According to GGA-PBEsol, HgPbZn<sub>8</sub>Se<sub>6</sub>Te<sub>4</sub> (C2) has a calculated E<sub>g</sub>^dir of 0.854 eV.
According to GGA-PBEsol, a two-dimensional (2D) nanosheet of Ge<sub>2</sub>Bi<sub>2</sub>Se<sub>5</sub> has a calculated E<sub>g</sub>^dir of 0.717 eV.
According to r²SCAN, Ag<sub>2</sub>GeS<sub>3</sub> (Cc) has a calculated E<sub>g</sub>^dir of 0.859 eV. When Ag2GeS3 (Cmc21) is measured, the smallest direct gap is 2.13 eV (powder, UV-vis diffuse reflectance).
At the LDA level, Mg2V2O7 (P-1) (+1% uniaxial strain along [010]) shows a calculated E<sub>g</sub>^dir of 2.971 eV.
According to evGW@r2SCAN, Rb<sub>4</sub>HfO<sub>4</sub> (I-42m) has a calculated E<sub>g</sub>^dir of 4.848 eV.
According to SCAN, KSeO<sub>4</sub> (P-1) (ε_[100] = +2.25%, uniaxial) has a calculated E<sub>g</sub>^dir of 4.077 eV.
At the HSE level, FePtSb<sub>6</sub> (C2/m) shows a calculated E<sub>g</sub>^dir of 0.455 eV.
According to PBE0, alpha-Li<sub>3</sub>N (+2.4% biaxial strain parallel to (0001), zero out-of-plane strain) has a calculated E<sub>g</sub>^dir of 2.805 eV.